Calculated properties

compound  symmetry  method  result  experimental value
NbCs2OCl4F  I4mm  r²SCANh  volume 29.0 Å³ per atom  -
TiS2  Pa-3  PBE  formation energy -0.98 eV per atom  TiS2 (P-3m1): formation enthalpy -407 kJ/mol, or -1.406 eV/atom (powder, thermochemical tables of Kubaschewski et al.)
RbF2  I4/mmm  PBE0  formation energy -1.88 eV per atom  -
tavorite-type Li2VPO4F  -  r²SCAN+U  largest atomic moment 2.25 μB; magnetisation 0.00 T; lead of parallel spins over the best other order -7 meV per magnetic atom  -
TiCu3CsS4  Pma2  PBE  formation energy -0.88 eV per atom  -
TcWNa2O6  P-1  r²SCAN+U  volume 11.3 Å³ per atom  -
HfCs2F6  Fm-3m  HSE06  computed band gap 9.48 eV  -
Cu3Ba2O4Br2  I4/mmm  r²SCAN+rVV10  volume 20.2 Å³ per atom  volume 20.31 Å³/atom (diffraction)
BaF2  P63/mmc  r²SCAN+rVV10  formation energy -4.15 eV per atom  BaF2 (fluorite type, Fm-3m): formation enthalpy -287 kcal/mol (298 K)
CrInO3  R3c  r²SCAN+U  density 6.48 g/cm³; energy above competing phases 43 meV/atom  -
Mn2BaLi2As3  P-4m2  r²SCAN  volume 21.4 Å³ per atom  -
NiNa3SbO5  C2/m  r²SCAN  volume 11.2 Å³ per atom  -